[DFT-PBE] TiSiO4 (Cmmm), (010) surface, 6.2 Å film (remark: doubtful: it includes the strain energy of another functional's geometry): E_surf = 0.63 J m⁻²
[DFT-PBE] VFeB2 (Amm2), (010) surface, 4.5 Å film: work function Φ = 4.44 eV
[PET-OMat-S (machine-learned potential)] La₂CoNi intermetallic (R3m): atomic volume = 25.8 Å³ per atom
[PET-OMat-S (machine-learned potential)] fluorite-type CoSi2 (Fm-3m), (111) surface, 15.4 Å film: E_surf = 1.28 J m⁻²
[DFT-r2SCAN] palladium silicide (Fm3̄m) (remark: doubtful: the average over energy may be far from the value at the Fermi level itself, and can even change the other way): density of states within about 0.4 eV of the Fermi energy = 0.436 states/eV per atom
[DFT-PBEsol] wurtzite mercury telluride(101̄0) surface, 8.0 Å thick: VBM depth below vacuum = 4.91 eV [observed: HgTe (F-43m): ionisation energy = 5.5 eV (photoelectric threshold)]
[r2SCAN+D3(BJ)] calcium chloride(1 1 0) surface (Fm3̄m), 11.7 Å thick (remark: doubtful: it includes the strain energy of another functional's geometry): E_surf = 0.42 J m⁻²
[HSE06@PBE] hafnium zirconium sulfide Hf₂ZrS₆ (C2/m): theoretical direct band gap = 1.860 eV
[DFT-PBE] titanium molybdenum nitride TiMoN₂ (P3̄m1), (101̄0) surface, 9.8 Å thick: E_surf = 1.90 J m⁻²
[DFT-PBEsol] magnesium manganese boride Mg₂MnB₆ (C2/m), neutral interstitial H (Hᵢ), 27-site supercell (remark: doubtful): total magnetization of the cell = 6.322 μ_B
[DFT-PBE] AuGa intermetallic (Pnma), (0 0 1) surface, 9.7 Å thick: work function Φ = 4.26 eV
[DFT-PBEsol] HfZrTiN3 (P3m1), W substituting for Ti, 1 in 4: substitutional energy = 3.33 eV
[DFT-PBEsol] scandium aluminate (R3), Sc-site Zr (Zr_Sc) (site 2 of 2), 1/8 substitution: unit cell dimension a = 5.166 Å
[DFT-PBEsol] Cd₄SeTe₃(0 1 0) surface (Cm), 4.6 Å thick (remark: doubtful: it includes the strain energy of another functional's geometry): E_surf = 0.29 J m⁻²
[AM05] Pd₂GeSi (Pmc2₁) (remark: doubtful: it includes the strain energy of another functional's geometry): enthalpy of formation = -0.55 eV atom⁻¹
[DFT (LDA)] tantalum palladium sulfide Ta₂PdS₆ (C2/m), two-dimensional structure, 1-layer: theoretical band gap = 0.00 eV [observed: Ta2PdS6 (C2/m): band gap = 0.82 eV (nanostructure, 3 layers)]
[rSCAN] AlBAs2 (R3m), Zn substituting for B, 1 in 7 (remark: doubtful: it includes the strain energy of another functional's geometry): substitutional energy = -1.17 eV
[r2SCAN+D3(BJ)] silver nitrite (Imm2): unit cell dimension a = 3.191 Å, b = 6.324 Å, lattice parameter c = 5.124 Å, ρ = 4.943 g cm⁻³, nearest-neighbor distance averaged over all atoms = 1.509 Å, average interlayer distance d = 3.162 Å [observed: a = 3.528, b = 6.172, c = 5.181 Å (diffraction, on the paper's own axes), density = 4453 kg/m³, or 4.453 g/cm³ (298 K)]
[DFT-PBEsol] Ge₄Bi₃SbSe₁₀ (Pm): enthalpy of mixing ΔH_mix from the Cm end members Ge₂Sb₂Se₅ and Ge₂Bi₂Se₅ = 1.525 meV/atom
[DFT-PBE] gallium aluminum arsenide Ga₄AlAs₅ (Cm), neutral As-site vacancy (V_As) (site 3 of 5), 30-site supercell (remark: doubtful): total magnetization of the cell = 0.370 μ_B, maximum local spin moment = 0.087 μ_B
[DFT-PBEsol] indium yttrium aluminum nitride InYAl₂N₄ (P3m1), (112̄0) surface, 8.5 Å thick: VBM depth below vacuum = 4.43 eV
[DFT-PBEsol] GeCSi6 (Cm), (010) surface, 9.3 Å film: density of states within about 0.2 eV of the Fermi energy = 0.266 states/eV per atom
[SevenNet-l3i5 (machine-learned potential)] pyrite-type CdSe₂, neutral Se-site vacancy (V_Se), Se-rich limit, 24-atom supercell: energy of formation = 0.62 eV
[rigid-ion Morse (force field)] α-quartz germanium dioxide(0001) surface (P3₂21), 9.5 Å thick: E_surf = 1.22 J m⁻²